With r2SCAN, we obtain for HfMoCN [P3m1] a formation energy of -0.7 eV/atom.
Calculations on Pt$_5$GaP [P4/mmm] with r2SCAN yield a density of states within about 0.2 eV of the Fermi level of 0.142 states/eV per atom.
With PBEsol, we obtain for GaAl$_2$P$_2$As [P3m1] (+3% biaxial strain parallel to (0001), zero out-of-plane strain) a mean distance to the nearest neighbour of 2.413 Å, a shortest distance from Al to its first shell of neighbours of 2.387 Å and a longest distance from Al to its first shell of neighbours of 2.472 Å.
Calculations on Ta2MoCN2 [Amm2] with PET-OMat-S (machine-learned potential) yield a formation energy of -0.7 eV/atom.
Calculations on rock salt scandium antimonide with PBEsol yield a bulk modulus of 73 GPa. Experimentally, it has a bulk modulus of 58 GPa (powder, synchrotron X-ray diffraction under pressure).
With vdW-DF2, we obtain for NbRuRhCu [P4mm] (remark: doubtful: it includes the strain energy of another functional's geometry) a formation energy of -0.1 eV/atom.
Calculations on 2H-silicon carbide (P = 6 GPa) with GFN1-xTB (tight binding) yield a volume of 11 Å³/atom. Experiment gives SiC (P63mc) at ambient pressure a volume of 10.34 Å³/atom (diffraction).
Calculations on Ga3N2P [P3m1] with PET-OMAD-S (machine-learned potential) yield a volume of 14 Å³/atom.